Simulation summary

fcc Pd, pressurized to 3 GPa
functional: DFT (PBEsol)
density of electronic states g(E) within roughly 0.2 eV on either side of the Fermi level: 2.106 states/eV per atom
Fermi-surface average of v_F: 3.026 10⁵ m/s

Pb2HfTiO6 (space group #38)
functional: DFT (PBEsol)
unit-cell edge length a: 7.922 Å
b-axis length: 5.733 Å
c-axis lattice parameter: 5.874 Å
theoretical density: 9.171 g/cm^3
nearest-neighbor distance averaged over all atoms: 2.018 Å

CrCoTe2 (space group #164)
functional: AM05
magnetization M: 1.14 μ_B/atom

Si5GeN8 (space group #6), under biaxial strain of -3% in the (001) plane
functional: DFT (r2SCAN)
conduction-band effective mass: 0.92 m_0

PdNiAg2 (space group #47), ferromagnetic
functional: DFT (PBE)
volume: 15.4 Å³/atom

HfZrTi2O8 (space group Pmm2)
functional: GW (G0W0@PBE)
calculated minimum direct energy gap: 3.936 eV

cubic perovskite KMnF3 (space group #221), under biaxial strain of +2% in the (001) plane
functional: DFT (PBEsol)
maximum site-projected spin moment: 4.376 μB
total energy per atom referenced to zero strain: 3.921 meV/atom
average of the two in-plane principal stresses (tension taken as positive): 2.440 GPa
experiment: unstrained KMnF3 (perovskite, Pm-3m): ordered moment = 5.1 μB (for Mn, neutron diffraction)

monoclinic ZrO2 (space group #14), under biaxial strain of -1% in the (010) plane
functional: DFT (PBE)
total energy per atom referenced to zero strain: 2.079 meV/atom
average of the two in-plane principal stresses (tension taken as positive): -2.443 GPa

WMo3Te8 (space group #6), -1% [010] uniaxial strain
functional: DFT (PBE)
density of electronic states g(E) within roughly 0.4 eV on either side of the Fermi level: 0.362 states/eV per atom

Sn (space group #74), under biaxial strain of -4.5% in the (001) plane
functional: DFT-LDA
calculated energy gap: 0.00 eV
experiment: unstrained Sn (α, Fd-3m): band gap = 0.0 eV (0 K)

LaYO3 (space group #156), +2.25% biaxial (10-10) strain at constant perpendicular cell length
functional: DFT (PBE)
nearest-neighbor distance averaged over all atoms: 2.350 Å
smallest first-neighbour distance of lanthanum: 2.382 Å
first-shell La bond distance (max.): 2.688 Å

TiHfCN (space group Pm)
functional: MACE-MPA-0 (machine-learned potential)
volume: 11.1 Å³/atom

TaAs (space group #109), under biaxial strain of +0.8% in the (001) plane
functional: DFT (PBEsol)
unit-cell edge length a: 3.460 Å
c-axis lattice parameter: 11.50 Å
theoretical density: 12.35 g/cm^3
nearest-neighbor distance averaged over all atoms: 2.600 Å
smallest first-neighbour distance of arsenic: 2.600 Å
first-shell As bond distance (max.): 2.618 Å
experiment: unstrained TaAs (I41md): a = 3.431, c = 11.625 Å

SrTiO3 (space group #160)
functional: DFT-LDA
remark: doubtful
direction-averaged hole mass m_h (harmonic mean): 1.126 m_0

Ni4SiGe (space group #187)
functional: WC
remark: doubtful: it includes the strain energy of another functional's geometry
E_form: -0.42 eV atom⁻¹

ZrHfCN (space group #8), with the lattice vectors of TiHfCN
functional: SCAN
density of electronic states g(E) within roughly 0.2 eV on either side of the Fermi level: 0.203 states/eV per atom

wurtzite AlP (space group #186)
functional: DFT (PBEsol)
bulk modulus K: 87 GPa
experiment: AlP (F-43m): bulk modulus = 95 GPa

CeOS (space group #216)
functional: DFT (PBE)
lowest zone-center optical phonon frequency (negative if imaginary): 108.0 cm^-1

YSc2InN4 (space group #119), under biaxial strain of +0.75% in the (001) plane
functional: DFT (r2SCAN)
calculated minimum direct energy gap: 1.186 eV

CdI2, two-dimensional crystal, ε_biax = +2% in plane
functional: DFT (PBEsol)
IP: 6.43 eV

Hf2Ti3NbN6 (space group C2/m), -2% biaxial strain in the (001) plane
functional: PET-MAD-S 1.6 (machine-learned potential)
volume: 10.2 Å³/atom

InBNP (space group #187)
functional: PET-OMAD-S+D3(BJ) (machine-learned potential)
E_form: 0.38 eV atom⁻¹

Hf2SnSiO8 (space group #2), +1% biaxial (010) strain at constant perpendicular cell length
functional: PET-OMat-S+D3(BJ) (machine-learned potential)
total energy per atom referenced to zero strain: 3.378 meV/atom
average of the two in-plane principal stresses (tension taken as positive): 4.671 GPa

Co2NiCu2 (space group R3m)
functional: DFT (PBEsol)
magnetization M: 0.71 μ_B/atom

Ta2W2Ge3Si5 (space group #6), +3.6% [001] uniaxial strain
functional: DFT (r2SCAN)
density of electronic states g(E) within roughly 0.4 eV on either side of the Fermi level: 0.253 states/eV per atom
total energy per atom referenced to zero strain: 22.31 meV/atom
stress along the uniaxial loading direction (positive for tension): 13.12 GPa

Bi2S3, two-dimensional crystal, ε_biax = -2% in plane
functional: SCAN
E_vac − E_CBM: 4.30 eV

alpha-PbO2-type TiO2
functional: DFT (PBE)
lowest zone-center optical phonon frequency (negative if imaginary): 131.6 cm^-1
relative permittivity ε_r (electronic contribution, averaged over directions): 7.439
orientationally averaged refractive index in the long-wavelength limit: 2.727
experiment: TiO2 (phase not stated): refractive index = 2.9 (at 488 nm, 298 K); TiO2 (rutile, P42/mnm): electronic permittivity = 7.3 (square of refractive index)

Bi2AlGaO6 (space group #146)
functional: DFT (PBEsol)
theoretical density: 8.806 g/cm^3
nearest-neighbor distance averaged over all atoms: 1.995 Å
unit-cell edge length a: 5.444 Å
c-axis lattice parameter: 13.46 Å
⟨d⟩ from the Bi site to its 6 NNs: 2.396 Å

Zn2Sn3O8 (space group #186), under biaxial strain of -1% in the (0001) plane
functional: HSE06@PBE
calculated energy gap: 3.33 eV

Sn2BiNbO6 (space group Pmm2)
functional: revPBE
remark: doubtful: it includes the strain energy of another functional's geometry
E_form: -1.46 eV atom⁻¹

CuIn2 (space group #38), pressurized to 1.5 GPa
functional: CHGNet 0.3.0 (machine-learned potential)
remark: doubtful: it relaxed to a cell whose proportions differ from the given one's by over 8%
volume: 21.8 Å³/atom

Sc2AuGaGe2 (space group Pmm2)
functional: MACE-MPA-0 (machine-learned potential)
lowest zone-center optical phonon frequency (negative if imaginary): 41.83 cm^-1